Calculated properties

orthorhombic HfTa$_2$ZrNbC$_5$ (space group Imm2, #44), (010) slab, 4.5 Å film by r2SCAN (remark: doubtful) -> density of states within about 0.2 eV of the Fermi level 0.252 states/eV per atom
AlN, neutral Al monovacancy, 36-atom cell by PBE -> mean outward shift of the defect site's first shell of neighbours 0.200 Å, largest shift of a host atom 0.221 Å
B1 AgCl by SevenNet-0 (machine-learned potential) -> volume 22.2 Å³/atom; vs measured: volume 21.33 Å³/atom (diffraction)
orthorhombic ordered NiGe$_{0.5}$Si$_{0.5}$ (space group Pmn2$_1$, #31), (100) slab, 6.7 Å film by PBEsol -> density of states within about 0.2 eV of the Fermi level 0.424 states/eV per atom